Task: estimate the GGA-PBEsol result for ordered CoHg0.5Cd0.5 (Fm-3m) (remark: not the ground state).
Answer: net magnetic moment 0.0 μB/atom

Task: estimate the GGA-PBEsol result for magnetite (ferroferric oxide) (Fd-3m) (uniaxial [001] strain of +2%, laterally clamped).
Answer: net magnetic moment 0.6 μB/atom
In the lab, unstrained Fe3O4 (inverse spinel, Fd-3m) shows a saturation moment per atom of 0.586 μB (low temperature).

Q: What does r²SCAN give for VMnAs2Br2 (Pm) (at 1.5 gigapascals)?
A: The net magnetic moment is 0.7 μB/atom.

Task: estimate the RPBE result for intermetallic MnFe2CoNi8 (C2/m) (uniaxial [100] strain of +2%).
Answer: net magnetic moment 1.3 μB/atom

Task: estimate the GGA-PBEsol result for LaTi2AlO6 (Pmn21).
Answer: net magnetic moment 0.2 μB/atom

Task: estimate the GGA-PBE result for FeNi2 (I4/mmm) (on the lattice of PtNi2).
Answer: net magnetic moment 1.3 μB/atom
In experiments on unstrained FeNi2 (alloy, Fm-3m), the saturation moment per atom is 1.444 μB (2 K, SQUID).

Task: estimate the r²SCAN result for manganese platinum oxide (MnPtO3) (R3c).
Answer: net magnetic moment 0.0 μB/atom

Task: estimate the DFT-LDA result for α-iron.
Answer: net magnetic moment 2.2 μB/atom
When Fe (Im-3m) is measured, the saturation moment per atom is 2.2 μB (bulk).